At the MS-PBEl level, NbMoCu2Al4 (space group P-4m2) shows a cell volume per atom of 14.7 A^3/atom.
At the hybrid DFT (HSE06) level, Zn4Mg2S5Te (space group #143) shows a cell volume per atom of 22.2 A^3/atom.
According to DFT (r2SCAN), CoAuS2 (space group #166) has a cell volume per atom of 16.8 A^3/atom.
At the OFR2 level, Pt5In (space group P2/m) shows a cell volume per atom of 15.7 A^3/atom.
At the PET-OMat-S (machine-learned potential) level, BaLaSi2Ge2 (space group P-3m1) shows a cell volume per atom of 25.1 A^3/atom.
At the WC level, VLi2KSe4 (space group #121) shows a cell volume per atom of 25.0 A^3/atom.
According to SCAN+rVV10, CdZnMg2S4 (space group #82) has a cell volume per atom of 22.1 A^3/atom.
At the MACE-MPA-0 (machine-learned potential) level, Pt3Au5 (space group #123) shows a cell volume per atom of 17.1 A^3/atom.
At the HISS level, NaCl-type InTe shows a cell volume per atom of 29.8 A^3/atom. Measurements on it find a volume of 29.22 Å³/atom (diffraction).
At the MACE-MPA-0 (machine-learned potential) level, Ga2B2AsSb3 (space group R3m) shows a cell volume per atom of 22.2 A^3/atom.
At the hybrid DFT (HSE06) level, PdNb5 (space group #65) (-1% equibiaxial strain in (010)) shows a cell volume per atom of 17.1 A^3/atom.
At the Stillinger-Weber (force field) level, Cd2SSe (space group #115) (+4.5% equibiaxial strain in (110)) shows a cell volume per atom of 27.6 A^3/atom.
At the BEEF-vdW level, NaBrF2 (space group #194) (-1.5% uniaxial strain parallel to [0001]) shows a cell volume per atom of 19.4 A^3/atom.
At the DFT-PBEsol level, Al3ScN4 (space group #38) (-2.4% uniaxial strain parallel to [010]) shows a cell volume per atom of 11.3 A^3/atom.
At the DFT-PBEsol level, YMg3 (space group #221) shows a cell volume per atom of 24.8 A^3/atom.
At the DFT-PBEsol level, BaMg2O3 (space group Immm) (-0.75% biaxial strain in the (010) plane) shows a cell volume per atom of 13.1 A^3/atom.
According to vdW-DF2, ZrS2 (space group #166) has a cell volume per atom of 25.3 A^3/atom.
According to r2SCAN+D3(BJ), NaIn3P2Te2 (space group P-4m2) has a cell volume per atom of 30.7 A^3/atom.
According to r2SCAN+D3(BJ)-ATM, W2VCN2 (space group #5) has a cell volume per atom of 9.7 A^3/atom.
According to r2SCAN+D3(BJ), AuKSe2 (space group #127) (-3% equibiaxial strain in (100)) has a cell volume per atom of 26.0 A^3/atom. Experimentally, unstrained AuKSe2 (P4/mbm) has a volume of 27.16 Å³/atom (diffraction).
According to DFT (r2SCAN), Ag2Cu2CaBa (space group #164) has a cell volume per atom of 24.1 A^3/atom.
According to r2SCAN-L, Cd2AsCl (space group #122) has a cell volume per atom of 29.7 A^3/atom.
According to r2SCAN+SOC, Cu2ZnZrS2Te2 (space group Fmm2) (at 4 GPa) has a cell volume per atom of 21.6 A^3/atom.
At the MACE-MPA-0+D3(BJ) (machine-learned potential) level, ZrSe2I2 (space group C2/m) shows a cell volume per atom of 31.2 A^3/atom.